DFT results

## rhombohedral CuCoSeTe (space group R3m)
PBE results
near-Fermi-level density of states (DOS, window half-width ≈ 0.2 eV): 0.678 states/eV per atom
mean carrier speed at the Fermi energy: 3.551 10⁵ m/s

## hexagonal ScFeGe (space group P-62m), uniaxial ε_[0001] = +1.6%, ε⊥ = 0
PBE results
near-Fermi-level density of states (DOS, window half-width ≈ 0.2 eV): 1.001 states/eV per atom
DOS spin polarization near EF: -50.12 %
maximum spin magnetic moment on a single atom: 2.010 Bohr magnetons
strain energy per atom: 1.882 meV per atom
uniaxial stress σ (positive in tension): 2.442 GPa
experiment: ScFeGe (P-62m): ordered moment 0.53 μB (for Fe, at 4 K, by neutron diffraction, on a single crystal)